1. Cs2ClBr (P4/mmm): DFT-PBE volume per atom 47.4 Å^3/atom
2. Ga3Pt2 (P-3m1, no. 164): DFT-PBEsol volume per atom 16.3 Å^3/atom [measured: volume 15.95 Å³/atom (diffraction)]
3. bromargyrite (AgBr): DFT-PBEsol volume per atom 22.8 Å^3/atom [measured: volume 24.07 Å³/atom (diffraction)]
4. AlIn2As3 (Imm2, no. 44): PET-MAD-S 1.6 (machine-learned potential) volume per atom 26.4 Å^3/atom
5. Ru2PAs (Pmc21): MACE-MPA-0 (machine-learned potential) volume per atom 14.7 Å^3/atom
6. NiPdGe2 (Pmc2_1, no. 26): MACE-MPA-0 (machine-learned potential) volume per atom 15.1 Å^3/atom
7. MoHfCN (P3m1, no. 156): DFT-PBEsol volume per atom 10.9 Å^3/atom
8. cubic PbCsBr3: PET-OMAD-S+D3(BJ) (machine-learned potential) volume per atom 38.9 Å^3/atom [measured: volume 40.45 Å³/atom (diffraction)]
9. Sb2Se3 (Pnma, no. 62): MACE-MPA-0+D3(BJ) (machine-learned potential) volume per atom 27.4 Å^3/atom [measured: volume 27.09 Å³/atom (diffraction)]
10. Al12W (Im-3, no. 204): PET-OMAD-S (machine-learned potential) volume per atom 16.5 Å^3/atom
11. 2H-InCuO2: MACE-MPA-0+D3(BJ) (machine-learned potential) volume per atom 14.0 Å^3/atom [measured: InCuO2 (R-3m): volume 13.60 Å³/atom (diffraction)]
12. ordered Al0.5Ga3.5CO4 (P1, no. 1): DFT-PBEsol volume per atom 13.5 Å^3/atom